formula, symmetry, case, measured, theory, remark, volume [Å³ per atom]
C23H12F3NO6S4, "P-1, #2", -, "volume = 12.19 Å³/atom (300 K, diffraction)", rVV10, -, 11.1
LaNiSn2, "Cmcm, #63", +1.6% biaxial strain in the (001) plane, -, PET-OMat-S (machine-learned potential), -, 24.3
beta-uranium sesquinitride, -, -, volume = 13.82 Å³/atom (diffraction), r2SCAN meta-GGA, -, 13.7
potassium tetratitanate, "C2/m, #12", at 4 GPa, -, SevenNet-l3i5 (machine-learned potential), -, 13.1
Zn3Ga2Se6, "R3, #146", +2% biaxial strain in the (10-10) plane, -, DFT (PBEsol), -, 24.0
rock-salt InP, Fm-3m, -, InP (F-43m): volume = 25.41 Å³/atom (diffraction), WC, -, 20.5
chalcopyrite copper aluminum diselenide, -, -1.5% biaxial strain in the (100) plane, unstrained CuAlSe2 (I-42d): volume = 21.54 Å³/atom (diffraction), DFT (PBEsol), -, 21.2
Ru2Nb2C3, "C2/m, #12", +2% biaxial strain in the (010) plane, -, PET-OMat-S (machine-learned potential), -, 12.5
Cu2MnSiS3Se, "Cm, #8", at 7.5 GPa, -, optPBE-vdW, -, 18.1
Pd3TaTeSe7, "Pm, #6", +2.4% uniaxial strain along [001], -, r2SCAN+D3(BJ), -, 22.0
Pt2Al, Pmma, -3% biaxial strain in the (100) plane, -, MACE-MPA-0 (machine-learned potential), -, 14.6
barium stannate, "R-3, #148", at 15 GPa, BaSnO3 (Pm-3m) at ambient pressure: volume = 13.87 Å³/atom (diffraction), BLYP+D3, -, 14.9
Cu2ZnSnS4, I-4, +2.4% biaxial strain in the (110) plane, "unstrained Cu2ZnSnS4 (I-4): volume = 20.02 Å³/atom (293 K, diffraction)", HSE06 hybrid DFT, -, 20.8
MoRuIrO6, "P-3m1, #164", -, -, r2SCAN meta-GGA, -, 9.7
Ta2W2Co, "I4/mmm, #139", -, -, PET-OMat-S (machine-learned potential), not the ground state, 15.9
MgCd3Te4, P21/m, -, -, optPBE-vdW, -, 29.1